- Hf$_{2}$PbBaO$_{6}$ (Pmm2): GW (G0W0 from PBE) calculated lowest direct bandgap 4.577 eV
- ordered Zr$_{0.5}$Hf$_{0.5}$WC$_{2}$ (C2/m), cell parameters taken from ZrW$_{2}$TaC$_{4}$: DFT (r2SCAN) DOS near E$_{F}$ (about ±0.2 eV) 0.269 states/eV per atom
- Au$_{3}$AgO$_{4}$ (P$\bar{1}$), P$\bar{1}$-ordered, unlike-pair fraction 46%: DFT-PBEsol average volume per atom 15.6 Å3/atom
- ordered Ga$_{0.2}$Al$_{0.8}$P$_{0.2}$As$_{0.8}$ (Imm2): r²SCANh calculated lowest direct bandgap 2.257 eV
- kyanite (Al2SiO5) (P-1), +2% biaxial strain in the (001) plane: DFT (r2SCAN) lattice parameter along the a axis 5.679 angstrom, lattice parameter b 7.265 angstrom, lattice constant c 7.781 angstrom, calculated density 3.568 g/cm3, mean NN distance 1.718 angstrom; vs experiment: Al2SiO5 (P-1): a = 7.12, b = 7.848, c = 5.574 Å (single crystal, single-crystal X-ray diffraction, on the paper's own axes); unstrained Al2SiO5 (kyanite, P-1): density = 3.67 g/cm³ (293 K)
- Ga$_{6}$IrCa (P4/mmm): MS-PBEl DOS near E$_{F}$ (about ±0.2 eV) 0.334 states/eV per atom
- Pt4S (P-421c), at 5 GPa: hybrid DFT (HSE06) calculated bandgap energy 0.00 eV
- CoAu$_{7}$ (Fm$\bar{3}$m): BLYP (remark: not the ground state) net magnetization 0.22 Bohr magnetons per atom